At the PBE level, Cs2Au2I3Cl3 (Fmm2) (-1.2% uniaxial strain along [001]) shows a volume per atom of 40 Å^3/atom. According to PET-OMat-S (machine-learned potential), FeGeSc (P-62m) (+0.5% biaxial strain in the (10-10) plane) has a volume per atom of 16 Å^3/atom. According to PBEsol, AuO4SbZn2 (P2/m) has a volume per atom of 14 Å^3/atom. At the LDA level, Li2Y (Fd-3m) shows a volume per atom of 22 Å^3/atom. According to LDA, Ag (Fm-3m) has a volume per atom of 16 Å^3/atom. In the lab, it shows a volume of 17.05 Å³/atom (293 K, diffraction). According to PET-OMat-S (machine-learned potential), CoFe9PdPt (Pm) (-1.6% uniaxial strain along [001]) has a volume per atom of 13 Å^3/atom. At the LAK level, L12 InPt3 shows a volume per atom of 17 Å^3/atom. Measurements on it find a volume of 15.86 Å³/atom (diffraction). According to PBEsol, BBe2F2LiO3 (R32) (remark: doubtful) has a volume per atom of 9 Å^3/atom. According to PET-MAD-S 1.6+D3(BJ) (machine-learned potential), GaIn7Se7Te (P3m1) has a volume per atom of 29 Å^3/atom. According to LDA, thortveitite-type As2Cd2O7 (-0.75% biaxial strain in the (001) plane) has a volume per atom of 13 Å^3/atom. When unstrained As2Cd2O7 (C2/m) is measured, the volume is 13.55 Å³/atom (293 K, diffraction). At the PBE level, CdFe2Tb2 (P4/mbm) shows a volume per atom of 21 Å^3/atom. According to LDA, AlIn2N3 (P-3m1) (at 4 GPa) has a volume per atom of 11 Å^3/atom. According to LDA, skutterudite RhSb3 (-1.2% biaxial strain in the (001) plane) has a volume per atom of 24 Å^3/atom. Measurements on unstrained RhSb3 (Im-3) find a volume of 24.59 Å³/atom (diffraction). At the PET-MAD-S 1.6 (machine-learned potential) level, O10Ta3V (Pm) (+3% biaxial strain in the (001) plane) shows a volume per atom of 14 Å^3/atom. At the MEAM (force field) level, Fe4MnNi5 (P2/m) shows a volume per atom of 12 Å^3/atom. At the PBE level, FeNi3Si2 (P-3m1) shows a volume per atom of 11 Å^3/atom. At the MACE-MPA-0 (machine-learned potential) level, antifluorite Na2Se (Fm-3m) (+2% uniaxial strain along [001]) shows a volume per atom of 27 Å^3/atom. In the lab, unstrained Na2Se (Fm-3m) shows a volume of 26.31 Å³/atom (diffraction). At the LDA level, GaP shows a volume per atom of 20 Å^3/atom. In experiments on GaP (F-43m), the volume is 20.24 Å³/atom (diffraction). According to r2SCAN, O4RuTi (P-42_1m) (-0.5% uniaxial strain along [001]) has a volume per atom of 10 Å^3/atom. At the PBEsol level, Co2PdPtNi2 (P3m1) (-1.6% uniaxial strain along [0001]) shows a volume per atom of 12 Å^3/atom. According to PBEsol, Li13Sn5 (P-3m1) (at 6 GPa) has a volume per atom of 15 Å^3/atom. As measured, Li13Sn5 (P-3m1) at ambient pressure has a volume of 18.20 Å³/atom (diffraction). According to PET-OMat-S (machine-learned potential), GeO8Si2Zr (C2/m) (at 4 GPa) has a volume per atom of 10 Å^3/atom. At the r2SCAN level, wurtzite ZnTe (P63mc) shows a volume per atom of 29 Å^3/atom. Experiment gives it a volume of 27.59 Å³/atom (diffraction). At the SevenNet-0 (machine-learned potential) level, HfO8SiZn4 (I-4) shows a volume per atom of 13 Å^3/atom.